When 2H-vanadium(IV) selenide is calculated with r2SCAN, the maximum spin magnetic moment on a single atom is 1.102 Bohr magnetons.
When RhNaF6(0 0 1) surface [Fm-3m] (4.2 Å slab) is calculated with r2SCAN+rVV10, the maximum spin magnetic moment on a single atom is 1.107 Bohr magnetons.
We ran SOGGA on tetragonal spinel GeCu$_2$O$_4$ and found that its maximum spin magnetic moment on a single atom is 0.545 Bohr magnetons. Experimentally, it has an ordered moment of 0.89 μB (for Cu, roughly, at 2 K, by neutron diffraction, on a powder).
When CaFeOSe [P2$_1$] is calculated with r2SCAN, the maximum spin magnetic moment on a single atom is 3.164 Bohr magnetons. In experiments on CaFeOSe (Cmc21), the ordered moment is 3.52 μB (for Fe, 5 K, powder neutron diffraction).
We ran HISS on NiAsO$_4$(100) surface [I4$_1$md] (9.3 Å thick) and found that its maximum spin magnetic moment on a single atom is 1.393 Bohr magnetons.
We ran r2SCAN+rVV10 on CsCrTe$_2$ [R3m] and found that its maximum spin magnetic moment on a single atom is 3.376 Bohr magnetons.
We ran HISS on Ni$_4$ZnO$_8$ [R$\bar{3}$m] (remark: not the ground state) and found that its maximum spin magnetic moment on a single atom is 1.757 Bohr magnetons.
When the (10-10) surface of KCrS2 [P-3m1] (12.4 Å film) is calculated with PBEsol, the maximum spin magnetic moment on a single atom is 2.727 Bohr magnetons.
When MgVO$_3$ [Cmcm] is calculated with vdW-DF, the maximum spin magnetic moment on a single atom is 0.979 Bohr magnetons.
We ran PBEsol+SOC on rhenium on the copper site ($\mathrm{Re_{Cu}}$) in wurtz-stannite MgCu$_2$SiS$_4$ (1 of 8 replaced) (remark: doubtful: differences from other cells or methods may come from unequal k-meshes, smearings or other settings) and found that its maximum spin magnetic moment on a single atom is 1.075 Bohr magnetons.
When Mo2Br7Cl [Cm] is calculated with HSE06, the maximum spin magnetic moment on a single atom is 0.784 Bohr magnetons.
We ran r2SCAN on LiScTiRuO$_6$ [P2$_1$] (remark: doubtful: two programs disagree under PBEsol) and found that its maximum spin magnetic moment on a single atom is 1.480 Bohr magnetons.
We ran HSE06 on CoC$_4$N$_2$H$_4$Cl$_2$ [Cmmm] and found that its maximum spin magnetic moment on a single atom is 2.669 Bohr magnetons.
We ran PBEsol on Cs$_4$IrO$_4$ [C2/m] and found that its maximum spin magnetic moment on a single atom is 1.256 Bohr magnetons.
When cadmium on the antimony site ($\mathrm{Cd_{Sb}}$) in Sr$_2$SbSnP [P$\bar{1}$] (1 of 6 replaced) is calculated with HSE06 (remark: doubtful: the result may have an error that comes from the set-up or the analysis), the maximum spin magnetic moment on a single atom is 0.107 Bohr magnetons.
We ran HSE03 on the (101) surface plane of vanadium(IV) oxide(R) (9.5 Å thick) and found that its maximum spin magnetic moment on a single atom is 1.289 Bohr magnetons.